## K<sub>2</sub>TaNbO<sub>6</sub> (R3m, No. 160), under an applied pressure of 4 GPa
DFT-PBEsol results
electron effective mass: 0.42 m_e

## alpha-quartz silica (P3<sub>1</sub>21, No. 152), under biaxial strain of -1.5% in the (0001) plane
DFT-PBE results
atomic volume: 13 Å3/atom
lab value: unstrained SiO2 (P3121): volume 12.62 Å³/atom (diffraction)